Computed values

Crystal, Symmetry, System, Functional, Remark, Result, experiment
V3GeN, Cmcm, "boron substituting for nitrogen (B_N), 1 in 6", r2SCAN, -, cell parameter a 3.052 Å; cell length b 9.957 Å; unit-cell edge length c 7.767 Å; average distance from the dopant site to its 6 nearest neighbors 2.062 Å; relative change in volume per atom 0.565 %, -
ordered Hg0.5Zn0.5Se, P3m1, -, PBEsol, -, cell parameter a 4.139 Å; unit-cell edge length c 6.871 Å; ρ 6.905 g cm⁻³; ⟨dNN⟩ 2.499 Å; minimum nearest-neighbour distance 2.439 Å, -
CrMoCN, P3m1, -, PBE, doubtful, cell parameter a 2.809 Å; unit-cell edge length c 5.440 Å; ρ 7.770 g cm⁻³; ⟨dNN⟩ 2.085 Å; minimum nearest-neighbour distance 2.048 Å, -
InPd5As, P4/mmm, -, PBE, -, cell parameter a 4.050 Å; unit-cell edge length c 7.087 Å, "a = 3.966, c = 6.931 Å (tetragonal)"
Pt2Ni3, -, "(100) film, about 8 Å thick ({211} on the underlying cubic axes)", PBE, -, cell parameter a 2.691 Å; cell length b 6.455 Å; ⟨dNN⟩ 2.556 Å; thickness excluding van der Waals radii 6.484 Å, -
palladium, -, -, PBE, -, cell parameter a 3.944 Å; ρ 11.52 g cm⁻³; ⟨dNN⟩ 2.789 Å; mean interatomic distance between palladium and its 12 nearest neighbouring atoms 2.789 Å, "a = 3.891 Å, density = 12 g/cm³ (near STP)"
AuCu3-type Sn3Y, Pm-3m, -, r2SCAN, -, cell parameter a 4.697 Å, a = 4.667 Å (experimental value quoted from Kawashima et al.)
CoFe, Pm-3m, -, PBEsol, -, cell parameter a 2.797 Å; ρ 8.706 g cm⁻³; ⟨dNN⟩ 2.423 Å; minimum nearest-neighbour distance 2.423 Å, "a = 2.856 Å, density = 8.23 g/cm³ (wairauite, calculated from X-ray cell)"